{"compound": "Al5GaAs4Sb2", "space_group": "P1, no. 1", "system": "(100) plane strained biaxially by +1%", "method": "GGA-PBE", "lattice constant a [Å]": 7.210, "lattice constant b [Å]": 7.296, "lattice constant c [Å]": 7.296, "density [g/cm³]": 3.977, "mean distance to the nearest neighbour [Å]": 2.524, "shortest distance from As to its first shell of neighbours [Å]": 2.493}
{"compound": "In2GaAlAs4", "space_group": "P-4m2, no. 115", "method": "GGA-PBE", "lattice constant a [Å]": 4.211, "lattice constant c [Å]": 11.94, "density [g/cm³]": 4.910, "mean distance to the nearest neighbour [Å]": 2.547}
{"compound": "BaGdGa", "space_group": "Pnma", "method": "PBE+U", "lattice constant a [Å]": 8.835, "lattice constant b [Å]": 5.176, "lattice constant c [Å]": 8.823}
{"compound": "Li3FeNi2O6", "space_group": "C2/m, no. 12", "method": "PBE+U", "lattice constant a [Å]": 13.10, "lattice constant b [Å]": 2.875, "lattice constant c [Å]": 5.835, "β of the conventional cell [°]": 103.0}
{"compound": "PtPdGeSi", "space_group": "Pm, no. 6", "system": "-1% uniaxial strain parallel to [100]", "method": "GGA-PBEsol", "lattice constant a [Å]": 5.620, "lattice constant b [Å]": 3.584, "lattice constant c [Å]": 6.085, "density [g/cm³]": 10.90, "mean distance to the nearest neighbour [Å]": 2.453, "shortest distance from Si to its first shell of neighbours [Å]": 2.401}
{"compound": "Zn2NCl", "system": "sheet", "method": "GGA-PBE", "lattice constant a [Å]": 3.473, "mean distance to the nearest neighbour [Å]": 2.069, "height between the outermost atoms [Å]": 3.538}
{"compound": "NaFeF3", "space_group": "Cmcm, no. 63", "system": "(010) plane strained biaxially by +1.5%", "experiment": "NaFeF3 (Cmcm): a = 3.138, b = 10.209, c = 7.459 Å (300 K, diffraction, on the paper's own axes)", "method": "GGA-PBE", "lattice constant a [Å]": 3.194, "lattice constant b [Å]": 10.28, "lattice constant c [Å]": 7.587, "density [g/cm³]": 3.621, "mean distance to the nearest neighbour [Å]": 2.148, "shortest distance from Na to its first shell of neighbours [Å]": 2.335}
{"compound": "YScTi2O7", "space_group": "C2, no. 5", "method": "GGA-PBEsol", "lattice constant a [Å]": 6.512, "lattice constant b [Å]": 9.088, "lattice constant c [Å]": 5.183, "density [g/cm³]": 3.758, "mean distance to the nearest neighbour [Å]": 1.887, "β of the conventional cell [°]": 100.2}